Calculated properties

Task: estimate the r2SCAN meta-GGA result for tetragonal intermetallic Ba2In7Sn [P-4m2] (1 GPa).
Answer: lattice constant a 5.040 Å, lattice constant c 11.79 Å, density 6.639 g/cm³, mean distance to the nearest neighbour 3.071 Å, shortest distance from Ba to its first shell of neighbours 3.830 Å and longest distance from Ba to its first shell of neighbours 3.882 Å

Task: estimate the DFT-LDA result for orthorhombic Hf2V2CN3 [Cmmm].
Answer: density of states within about 0.2 eV of the Fermi level 0.515 states/eV per atom

Task: estimate the optB88-vdW result for cubic strontium phosphide SrP6 [Pm-3m].
Answer: volume 29.4 Å³/atom

Q: What does G0W0+BSE give for wolframite-type MgWO4 [P2/c] (+0.5% equibiaxial strain in (001))?
A: The binding energy of the lowest direct exciton is 1.100 eV, the energy of the lowest bright exciton is 4.497 eV and the refractive index at 589 nm with excitons is 2.132.
Measurements on unstrained MgWO4 (P2/c) find a refractive index of 2.016 (at 1064 nm, middle principal value, prisms).

Task: estimate the r2SCAN meta-GGA result for V3Mo5 [Im-3m].
Answer: formation energy -0.12 eV/atom

Q: What does HSE06 hybrid DFT give for Cu2I4BrCl [Pm]?
A: The calculated band gap is 1.84 eV.

Task: estimate the DFT (PBEsol) result for monoclinic intermetallic Ba3Ga4Pb2 [C2/m].
Answer: density of states within about 0.2 eV of the Fermi level 0.425 states/eV per atom

Task: estimate the r2SCAN meta-GGA result for high-temperature BaSiO3 (3 GPa).
Answer: volume 15.3 Å³/atom